At the PBE+D3(BJ) level, Cd$_2$SnZnO$_4$ (cadmium tin zinc oxide) (space group Amm2, No. 38) (at p = 2 GPa) shows a V/N of 14 Å^3/atom.

According to DFT (PBEsol), rock-salt VC (space group Fm-3m) (at 10 GPa) has a V/N of 8 Å^3/atom. As measured, VC (Fm-3m) at ambient pressure has a volume of 9.14 Å³/atom (diffraction).

At the PET-OMAD-S (machine-learned potential) level, BaPbZr2O6 (space group P4/mmm) (+1% biaxial strain in the (001) plane) shows a V/N of 15 Å^3/atom.

At the MACE-MPA-0+D3(BJ) (machine-learned potential) level, AlCl3 (space group C2/m) (+1.5% biaxial strain in the (001) plane) shows a V/N of 23 Å^3/atom. Measurements on unstrained AlCl3 (C2/m) find a volume of 22.09 Å³/atom (diffraction).

According to DFT (PBE), intermetallic HfZr$_2$Al (space group Fm-3m, No. 225) has a V/N of 21 Å^3/atom.

At the r2SCAN meta-GGA level, TaNbO$_5$ (tantalum niobium oxide) (space group Pm, No. 6) ((001)-plane biaxial strain: +2.4%) shows a V/N of 14 Å^3/atom.

At the DFT (PBEsol) level, Mn$_6$O (manganese oxide) (space group P-31m, No. 162) (+1.5% uniaxial deformation along [0001]) shows a V/N of 10 Å^3/atom.

According to PET-OMat-S (machine-learned potential), Rh$_5$B$_4$ (rhodium boride) (space group P6$_3$/mmc, No. 194) has a V/N of 11 Å^3/atom. As measured, Rh5B4 (P63/mmc) has a volume of 10.72 Å³/atom (diffraction).